First-principles data

Li8Se3O (space group Pm-3m, cubic) | MACE-MPA-0 (machine-learned potential) | volume 16 Å³/atom
Zr5CN4 (space group C2/m, monoclinic), (001) in-plane biaxial strain of +2% | DFT (PBEsol) | volume 12 Å³/atom
half-Heusler LuNiBi, (001) in-plane biaxial strain of -0.5% | MACE-MPA-0+D3(BJ) (machine-learned potential) | volume 21 Å³/atom
Au (space group Fm-3m) | DFT (PBEsol) | volume 17 Å³/atom [experimental value: volume = 16.96 Å³/atom (diffraction)]